HSE12s gives Cd5SnS5Te [P3m1] (on the lattice of Pb5SnS5Te) a computed band-gap energy of 1.3 eV.
r2SCAN gives BAlN2 [No. 29] (+1.5% equibiaxial strain in (001)) a distance from B to its farthest first-shell neighbor of 1.622 Å and a strain perpendicular to the (001) plane of -1.255 %.
AM05 predicts that wurtzite zinc telluride [No. 186] has an electron band mass of 0.08 m0. In the lab, ZnTe (F-43m) shows an electron mass of 0.13 m_e.
r2SCAN gives Cd4SeSTe2 [No. 82] a computed band-gap energy of 1.1 eV.
rMS-RPBEl gives NbCoAl [No. 189] (remark: doubtful: it includes the strain energy of another functional's geometry) a formation enthalpy of -0.3 eV atom⁻¹.
r2SCAN+SOC predicts that MgHfPtZn [No. 111] (remark: doubtful: it includes the strain energy of another functional's geometry) has a formation enthalpy of -0.6 eV atom⁻¹.
PBEsol gives Ta3NbRu2 [P-1] a computed band-gap energy of 0.0 eV.
r2SCAN gives PtSn4 [No. 68] (applied [010]–[001] shear of +2.25%) an avg. NN distance rNN of 2.800 Å, a shortest Pt–X distance (X in the first shell) of 2.800 Å and a distance from Pt to its farthest first-shell neighbor of 2.825 Å.
LDA predicts that chalcopyrite AuInSe2 has a mean atomic volume of 27 Å³ per atom.
PET-OMat-S (machine-learned potential) gives Ca2VO3 [No. 71] a Voigt–Reuss–Hill shear modulus of 80.49 GPa, a Young's modulus (Voigt–Reuss–Hill average) of 195.8 GPa, a Poisson's ratio νH in the Hill approximation of 0.216, an isotropic aggregate VP of 7.598 km/s, a transverse elastic wave velocity in the polycrystal of 4.570 km/s and a θD from elastic constants of 642.3 K.
WC gives RbCrI3 [C2/m] (spins ferromagnetic) a highest spin magnetic moment among all atomic sites of 3.932 μB.
r2SCAN gives Hf2SnV2S10 [No. 164] a highest spin magnetic moment among all atomic sites of 1.348 μB.